With DFT (PBEsol), we obtain for CuYOS [R-3m, rhombohedral] a volume of 15.0 A^3/atom.

Calculations on Rb4Cs2OTe2 [C2/m, monoclinic] with r²SCAN+D3(BJ)-ATM (remark: doubtful) yield a directionally averaged hole effective mass (harmonic mean) of 4.563 mₑ.

Calculations on SbO2F [Cc, monoclinic] with rVV10 (remark: doubtful; without LO-TO splitting) yield a highest-frequency Γ mode without LO–TO splitting of 791 cm⁻¹.

Calculations on SnCdCu2SeTe3 [Cm, monoclinic] (ε_[010] = +1.5%, uniaxial) with hybrid DFT (HSE06) yield a volume of 29.2 A^3/atom.

Calculations on CuKC2 [P4/mmm, tetragonal] with hybrid DFT (HSE06) yield a volume of 23.2 A^3/atom. When CuKC2 (P42/mmc) is measured, the volume is 22.92 Å³/atom (diffraction).

With DFT (r2SCAN), we obtain for ordered Ta2Si0.75Ge0.25 [P422, tetragonal] an E_f of -0.54 eV per atom.

Calculations on CrVMoNbC2 [P4mm, tetragonal] with hybrid DFT (HSE06) yield a DOS near E_F (about ±0.4 eV) of 0.433 states/eV per atom and an energy relative to the composition-weighted average of NbMoCr2C2 and NbMoV2C2 in their P4mm forms of -38.16 meV atom⁻¹.

Calculations on Be2Sn2P3As [C2] (+2.4% biaxial strain in the (001) plane) with mBJ yield a calculated minimum direct band gap of 1.558 eV.

With rMS-RPBEl, we obtain for InRu3Y4 [P4/mmm, tetragonal] (remark: doubtful: it includes the strain energy of another functional's geometry) an E_f of -0.30 eV per atom.

Calculations on ordered AlP0.75As0.25 [R3m, rhombohedral] (-0.5% biaxial strain parallel to (0001)) with DFT (r2SCAN) yield a strain perpendicular to the (0001) plane of 0.253 %.

With DFT (PBEsol), we obtain for ordered In0.2Ga0.4Al0.4Sb [R3m, rhombohedral] an E_f of -0.09 eV per atom.

With DFT (PBEsol), we obtain for Lu2SSe2 [Immm, orthorhombic] a volume of 25.0 A^3/atom.

Calculations on MnCoRuSn [Pmmm] with AM05 yield a DOS near E_F (about ±0.4 eV) of 0.711 states/eV per atom, a spin polarization near E_F of 36.58 % and a max. atomic spin moment m_s of 3.301 μ_B.

Calculations on Pd3TeS4Se [R3, rhombohedral] with r²SCAN+D3(BJ) yield a crystal density of 6.441 g/cm^3, a mean nearest-neighbor separation of 2.442 Å, a unit-cell edge length a of 6.357 Å, a c-axis lattice parameter of 14.46 Å and a mean bond length at the Pd site for 6-fold coordination of 2.473 Å.

With WC, we obtain for GaNaO2 [I-42d, tetragonal] a volume of 13.0 A^3/atom. When GaNaO2 (Pna21) is measured, the volume is 13.12 Å³/atom (diffraction).

Calculations on rhombohedral NbKO3 [R3m, rhombohedral] (+2% biaxial strain parallel to (0001)) with hybrid DFT (HSE06) yield a calculated minimum direct band gap of 4.711 eV.